{"formula": "Fe6SiN2", "sg": "P-31m", "case": "at 15 GPa", "xc": "MACE-MPA-0 (machine-learned potential)", "volume [Å³ per atom]": 10.0}
{"formula": "Y2GaAlN4", "sg": "C2/m", "case": "-0.5% strain applied along the [010] axis", "xc": "r²SCAN", "volume [Å³ per atom]": 11.7}
{"formula": "SrInAs", "sg": "P-6m2", "xc": "LDA", "volume [Å³ per atom]": 26.7}
{"formula": "Hg4Zn4Se7Te", "sg": "P3m1", "xc": "r²SCAN", "volume [Å³ per atom]": 26.8}
{"formula": "Sr2SiO4", "sg": "I4/mmm", "xc": "vdW-DF-C09", "volume [Å³ per atom]": 12.0}
{"formula": "Zr4GeC2Se", "sg": "P-6m2", "xc": "MACE-MPA-0 (machine-learned potential)", "volume [Å³ per atom]": 16.6}
{"formula": "NbRu3O8", "sg": "C2/m", "case": "under 20 GPa pressure", "xc": "BEEF-vdW", "volume [Å³ per atom]": 10.3}
{"formula": "pyrochlore Bi2Ir2O7", "case": "under biaxial strain of +0.75% in the (111) plane", "xc": "PBEsol", "volume [Å³ per atom]": 12.6}
{"formula": "InGaZnO4", "sg": "R3m", "case": "+3% biaxial strain in the (11-20) plane", "xc": "GAM", "volume [Å³ per atom]": 12.9}
{"formula": "Sc2CoNiZn2", "sg": "Pmma", "xc": "PBEsol", "volume [Å³ per atom]": 14.4}
{"formula": "rock-salt HgS", "sg": "Fm-3m", "measured": "HgS (F-43m): volume 25.05 Å³/atom (diffraction)", "xc": "r²SCAN", "volume [Å³ per atom]": 21.2}
{"formula": "La4PdO8", "sg": "Cmmm", "xc": "PET-OMAD-S (machine-learned potential)", "volume [Å³ per atom]": 14.6}